DFT results

Na13Ni7O20 (P1)
functional: r2SCAN+U
formation energy: -1.26 eV/atom

NaCrTc2O6 (Cm)
functional: HSE06 hybrid DFT
formation energy: -1.79 eV/atom

ZrCr4P2 (P42/mnm)
functional: r2SCAN meta-GGA
net magnetic moment: 0.00 μB/atom

La2Te3 (R-3c)
functional: r2SCAN+D4
net magnetic moment: 0.00 μB/atom

Ba2La2Cu4O9 (Amm2)
functional: r2SCAN meta-GGA
density: 6.59 g/cm³
energy above competing phases: 33 meV/atom
cohesive energy: 5.25 eV/atom
states at Fermi level: 0.07 per eV per atom

Li5ReO6 (C2/m)
functional: r2SCANh
computed band gap: 3.47 eV

CaHfS2 (P63/mmc)
functional: r2SCAN meta-GGA
volume: 19.2 Å³/atom

Cs2RbAgF6 (Fm-3m)
functional: r2SCANh
largest atomic moment: 1.01 μB
magnetisation: 0.00 T

CeCrTaO6 (Cm)
functional: DFT (PBE)
largest atomic moment: 2.14 μB
magnetisation: 0.29 T
lead of parallel spins over the best other order: 3 meV per magnetic atom

LiSmSn2 (Cmcm)
functional: r2SCAN meta-GGA
formation energy: -0.60 eV/atom

CsCl-type TlI (Pm-3m)
functional: r2SCAN+rVV10
volume: 36.7 Å³/atom
experimental value: volume 36.99 Å³/atom (diffraction)

BaAuPb (P63/mmc)
functional: r2SCAN meta-GGA
net magnetic moment: 0.00 μB/atom